- hexagonal Br3La: r2SCAN meta-GGA calculated least direct gap 3.56 eV; vs experiment: optical gap 5.4 eV (10 K, synchrotron luminescence excitation spectra)
- KZnAs (P63/mmc): r2SCAN meta-GGA calculated least direct gap 0.82 eV
- KInO2 (R-3m): HSE06 hybrid DFT calculated least direct gap 3.94 eV
- F2H2O2Si (#61): HSE06 hybrid DFT calculated least direct gap 8.40 eV
- CaS4Tb2 (#122), no spin: r2SCAN meta-GGA (remark: 4f levels left out) calculated least direct gap 2.53 eV
- CeCl2F6 (C2): HSE06 hybrid DFT calculated least direct gap 2.32 eV
- Sc2Ta4O2Se11 (C2/m): HSE06 hybrid DFT calculated least direct gap 0.23 eV, calculated band gap with spin-orbit coupling 0.17 eV
- KCuI2 (I4/mcm): HSE06 hybrid DFT calculated least direct gap 3.76 eV
- CaHfS3 (#63): DFT (PBEsol) calculated least direct gap 0.75 eV
- NbO6Re (#146): vdW-DF-cx calculated least direct gap 1.82 eV
- SrPb3Te2I4 (P-3m1): HSE06 hybrid DFT calculated least direct gap 1.73 eV
- thenardite-type Cd2O4Si: HSE06 hybrid DFT calculated least direct gap 3.32 eV, density 5.97 g/cm³, energy above competing phases 8 meV/atom